DFT (PBEsol) gives ordered Cd0.5Hg0.5S [P3m1] (4 + 4 superlattice) a Tr(κL)/3 at 300 K of 2.253 W/m·K, a κL (⊥ c, 300 K) of 2.569 W/m·K and an isotropic average of the lattice thermal conductivity tensor at 300 K in the absence of isotopic disorder of 2.301 W/m·K.
PET-OMAD-S (machine-learned potential) predicts that FeGa3 (iron trigallide) [P4_2/mnm] has a Tr(κL)/3 at 300 K of 4.161 W/m·K, a κL (⊥ c, 300 K) of 4.399 W/m·K, a κL,c(300 K) of 3.686 W/m·K and an isotropic average of the lattice thermal conductivity tensor at 300 K in the absence of isotopic disorder of 4.199 W/m·K. In the lab, it shows a thermal conductivity of 3.2 W/(m K) (300 K, less the electrons' part, lattice part).
PET-MAD-S 1.6 (machine-learned potential) predicts that ZnCd2STe2 [Imm2] has a Tr(κL)/3 at 300 K of 3.656 W/m·K and an isotropic average of the lattice thermal conductivity tensor at 300 K in the absence of isotopic disorder of 3.722 W/m·K.
PET-MAD-S 1.6 (machine-learned potential) gives γ-lithium metaborate a Tr(κL)/3 at 300 K of 31.79 W/m·K, a κL (⊥ c, 300 K) of 33.26 W/m·K, a κL,c(300 K) of 28.85 W/m·K and an isotropic average of the lattice thermal conductivity tensor at 300 K in the absence of isotopic disorder of 32.89 W/m·K.